Calculated properties

compound, space group, method, remark, volume [A^3/atom], experiment
ZrV2Ga4, I4/mmm, r2SCAN+D3(BJ)-ATM, -, 15.1, -
Fe2Pd3Ni7, Cmmm, PET-OMat-S (machine-learned potential), -, 12.2, -
AlIn2N2P, Imm2, GGA-PBEsol, -, 16.5, -
Sc2HfP2, P4/mbm, MACE-MPA-0 (machine-learned potential), -, 17.6, -
Sn4S5, I4/m, MACE-MPA-0 (machine-learned potential), -, 24.8, -
NaScAsPO7, P1, HSE06 hybrid DFT, -, 12.5, -
TaIrGe, Pnma, r2SCAN meta-GGA, -, 15.5, -
ScSb3Se4TeS, Pm, PET-OMat-S+D3(BJ) (machine-learned potential), -, 26.5, -
Rb2SrSe2O8, R-3m, MACE-MPA-0 (machine-learned potential), -, 17.3, -
ordered InSb0.5P0.5, P-4m2, GGA-PBEsol, -, 29.8, -
YAuSi, P6_3mc, r2SCAN+D3(BJ)-ATM+SOC, doubtful, 20.4, volume = 20.03 Å³/atom (diffraction)
SrMg2F6, P-31m, PET-MAD-S 1.6+D3(BJ) (machine-learned potential), -, 13.5, -
orthorhombic BaCu2S2, -, SevenNet-l3i5+D3(BJ) (machine-learned potential), -, 18.6, volume = 19.67 Å³/atom (diffraction)
TiPt, P4/mmm, GGA-PBEsol, -, 15.0, TiPt (Pm-3m): volume = 16.26 Å³/atom (diffraction)
ScTaAu8, P4/m, HISS+SOC, -, 17.2, -
KBa2SbO, C2/m, GGA-PBEsol, -, 29.7, -
ZrNi4P2, P4_2/mnm, MACE-MPA-0 (machine-learned potential), -, 12.4, -
CuZnGaSe3, Cm, r2SCAN meta-GGA, -, 22.2, -
ordered CuSn0.75Si0.25P2, C2, GGA-PBEsol, -, 19.9, -
Hg2OS, I-42d, MACE-MPA-0+D3(BJ) (machine-learned potential), -, 21.5, -
CoPt2Ni4, R3m, SevenNet-l3i5 (machine-learned potential), -, 12.6, -
UNi2As2, P4/nmm, GGA-PBEsol, -, 15.4, -
Zr3NbN4, R-3m, PET-OMat-S (machine-learned potential), -, 11.8, -
LiCd2GaSe4, I-42m, GGA-PBEsol, -, 25.7, -